Calculated properties

compound & space group & case & observed & method & remark & result \\
\hline
zircon-type LuVO4 & I41/amd & - & - & r2SCAN & - & low-frequency dielectric constant 11.6 \\
orthorhombic barium disilicide & - & - & volume 29.03 Å³/atom (diffraction) & PET-OMAD-S (machine-learned potential) & - & mean atomic volume 27.8 Å^3/atom \\
hexagonal Fe$_{3}$Sn & - & +1% [1$\bar{1}$00] uniaxial strain, lateral dimensions fixed & unstrained Fe3Sn (P63/mmc): ordered moment 2.27 μB (single crystal, for Fe, 2 K, SQUID saturation magnetisation per Fe) & HSE12 & - & average DOS within approximately ±0.2 eV of the Fermi level 0.267 states/eV per atom; spin polarisation near the Fermi level -18.06 %; largest atomic spin magnetic moment 3.177 Bohr magnetons \\
TaCu & No. 62 & - & - & r2SCAN & - & mean atomic volume 14.9 Å^3/atom \\
W$_{3}$SnSe$_{4}$Te$_{4}$ & No. 25 & keeping the W$_{3}$VSe$_{4}$Te$_{4}$ lattice & - & r²SCAN+rVV10 & without LO-TO splitting & highest optical phonon frequency at Γ 274 cm-1 \\
indium sulfide & No. 15 & - & In2S3 (tetragonal defect spinel, I41/amd): highest zone-centre phonon 367 cm⁻¹ (Raman scattering) & r2SCAN & without LO-TO splitting & highest optical phonon frequency at Γ 318 cm-1 \\
NbS2 & R-3m & -1.5% biaxial strain in the (0001) plane, other dimensions held & - & LDA & - & average DOS within approximately ±0.2 eV of the Fermi level 0.573 states/eV per atom; Fermi-surface average of v$_{F}$ 4.520 10⁵ m/s \\
BaSnTeO$_{6}$ & No. 188 & - & - & vdW-DF2 & - & elastic stiffness c13 40.55 GPa; elastic stiffness c33 92.39 GPa; elastic stiffness c44 26.72 GPa; Poisson's ratio from the Hill-averaged bulk and shear moduli 0.310; longitudinal wave velocity of the polycrystalline aggregate 4.883 km s⁻¹; v$_{t}$ (polycrystal) 2.564 km s⁻¹ \\
HfPb$_{2}$GeO$_{8}$ & No. 71 & - & - & HSE06 & - & calculated direct gap E$_{g}$,dir 1.849 eV \\
Nb$_{4}$CN & No. 12 & - & - & PET-OMat-S (machine-learned potential) & without LO-TO splitting & highest optical phonon frequency at Γ 627 cm-1 \\
LaAuGa2 & R-3m & - & - & AM05 & - & heat of formation -0.67 eV per atom \\
Cd$_{5}$In$_{2}$S$_{8}$ & No. 119 & - & - & r²SCAN+D3(BJ)-ATM & - & orientationally averaged electronic relative permittivity ε$_{r}$,∞ 5.425; long-wavelength index of refraction (isotropic average) 2.329 \\
Ge$_{4}$SeS$_{3}$ & No. 6 & - & - & r²SCAN-L & doubtful: it includes the strain energy of another functional's geometry & mixing energy relative to GeSe and GeS in the Pnma structure 4.242 meV atom⁻¹ \\
Cd$_{2}$HgZnTe$_{4}$ & No. 156 & - & - & PET-MAD-S 1.6+D3(BJ) (machine-learned potential) & - & elastic stiffness c44 12.24 GPa; Poisson's ratio from the Hill-averaged bulk and shear moduli 0.349; longitudinal wave velocity of the polycrystalline aggregate 3.117 km s⁻¹; v$_{t}$ (polycrystal) 1.502 km s⁻¹; θ$_{D}$^el 156.9 K \\
La$_{4}$Se$_{3}$S$_{3}$ & No. 26 & - & - & LDA & - & directional harmonic mean hole mass ⟨1/m$_{h}$*⟩⁻¹ 0.599 m_0 \\
TaNbPt$_{2}$ & No. 12 & (001) biaxial strain, ε = +0.8% & - & PET-MAD-S 1.6 (machine-learned potential) & - & strain energy 2.938 meV atom⁻¹; average in-plane stress (tensile positive) 3.504 GPa \\
ScRhPdCd & No. 216 & - & - & LDA & - & bulk modulus K 173 GPa \\
Y$_{2}$LaSi$_{6}$ & No. 191 & - & - & AM05+SOC & doubtful & average DOS within approximately ±0.2 eV of the Fermi level 0.541 states/eV per atom \\
MgZrIrTl & No. 216 & - & - & CAM-B3LYP & - & calculated bandgap 3.16 eV \\
Zr$_{2}$NiPb & No. 11 & - & - & r²SCAN+rVV10 & - & average DOS within approximately ±0.2 eV of the Fermi level 0.879 states/eV per atom \\
HgSe & Pmmn & - & HgSe (zinc blende, F-43m): bulk modulus 51.6 GPa (high-pressure elastic constant measurement) & PBEsol & - & bulk modulus K 31 GPa \\
Sr4Ir4AlCdSi2 & I4mm & - & - & HSE06 & - & heat of formation -0.63 eV per atom \\
CdZn$_{3}$O$_{4}$ & No. 160 & - & - & r2SCAN & - & heat of formation -1.47 eV per atom \\
SrMgCu$_{2}$Si$_{2}$ & No. 164 & - & - & PBEsol & - & mean atomic volume 17.8 Å^3/atom \\
BaBi$_{2}$O$_{4}$ & No. 12 & - & - & r²SCAN+D3(BJ) & - & shortest Bi nearest-neighbour distance 2.019 Å; longest center-to-vertex distance in the Bi coordination polyhedron 2.314 Å \\
HfRhBi & F-43m & on the lattice of HfRhSb & - & LDA & doubtful & orientationally averaged electronic relative permittivity ε$_{r}$,∞ 17.58; long-wavelength index of refraction (isotropic average) 4.193 \\
As2TlO4F & C2/m & - & - & SevenNet-0 (machine-learned potential) & doubtful: it relaxed to a cell whose proportions differ from the given one's by over 8%; without LO-TO splitting & highest optical phonon frequency at Γ 575 cm-1 \\
Hf$_{2}$WB$_{2}$ & No. 127 & - & - & revTPSS & - & average DOS within approximately ±0.2 eV of the Fermi level 0.439 states/eV per atom \\
Be3HgTe4 & P-43m & - & - & SCAN0 & - & mean atomic volume 24.9 Å^3/atom \\
gallium arsenate & No. 20 & - & GaAsO4 (P3121): volume 13.63 Å³/atom (293 K, diffraction) & vdW-DF2 & - & mean atomic volume 15.7 Å^3/atom \\
Na$_{2}$TeBr$_{6}$ & No. 225 & - & - & r2SCAN & - & electron effective mass 0.37 m_0 \\
BaSrCa$_{2}$O$_{4}$ & No. 65 & - & - & MACE-MPA-0 (machine-learned potential) & - & bulk modulus K 86 GPa \\